{"compound": "rhombohedral Pb4STe3", "space_group": "R3m, rhombohedral", "method": "PBEsol", "isotropic shear modulus μ (Hill approximation) [GPa]": 19.98, "Young's modulus (Voigt–Reuss–Hill average) [GPa]": 50.88, "single-crystal elastic constant C11 [GPa]": 66.56, "single-crystal elastic constant C12 [GPa]": 20.93, "single-crystal elastic constant C13 [GPa]": 29.37, "single-crystal elastic constant C33 [GPa]": 46.37}
{"compound": "trigonal AgRuTaO6", "space_group": "P312, trigonal", "method": "PBEsol", "atomic volume [Å³/atom]": 12.0}
{"compound": "WNb3Se8", "space_group": "P-6m2", "method": "GFN1-xTB (tight binding)", "lowest q = 0 optical phonon frequency ν_opt (minus sign if imaginary) [cm⁻¹]": -29.49}
{"compound": "orthorhombic MnO2", "space_group": "Pnnm, orthorhombic", "method": "HSE06", "magnetization M [μB per atom]": 0.00}
{"compound": "rhombohedral SbS2H", "space_group": "R3m, rhombohedral", "method": "optB88-vdW", "DOS within ~0.2 eV of EF [states/eV per atom]": 0.642, "average band velocity magnitude at EF [10⁵ m/s]": 4.464}
{"compound": "tetragonal CdPt2Cr", "space_group": "P4/mmm, tetragonal", "method": "PBEsol", "atomic volume [Å³/atom]": 15.1}
{"compound": "tetragonal V2MgO4", "space_group": "I4_1/amd, tetragonal", "system": "at p = 10 GPa", "method": "BLYP", "maximum local spin moment [μ_B]": 1.510, "measured": "V2MgO4 (I41/amd) at ambient pressure: ordered moment 0.7 μB (for V, neutron diffraction)"}
{"compound": "SrSnO3", "space_group": "Imma", "system": "+2% biaxial strain in the (100) plane, other dimensions held", "method": "r²SCAN", "remark": "doubtful", "hole eff. mass (directional harmonic avg.) [m0]": 1.672}
{"compound": "tetragonal FeCoYGe2", "space_group": "I-4m2, tetragonal", "method": "OFR2", "E_f [eV/atom]": -0.56}
{"compound": "tetragonal LiSc2Mg2", "space_group": "I4/mmm, tetragonal", "method": "r²SCAN", "cell parameter a [Å]": 3.460, "length of lattice vector c [Å]": 18.61, "calculated density [g/cm³]": 2.169, "average nearest-neighbor distance [Å]": 3.005, "minimum first-shell distance around Sc [Å]": 2.971, "first-shell Sc bond distance (max.) [Å]": 3.460}
{"compound": "AcAgSeO6", "space_group": "P312", "method": "PBEsol", "atomic volume [Å³/atom]": 13.9}
{"compound": "YTaO4", "space_group": "P21", "method": "PBEsol", "total energy with respect to the P2/c structure [meV/atom]": 61.72}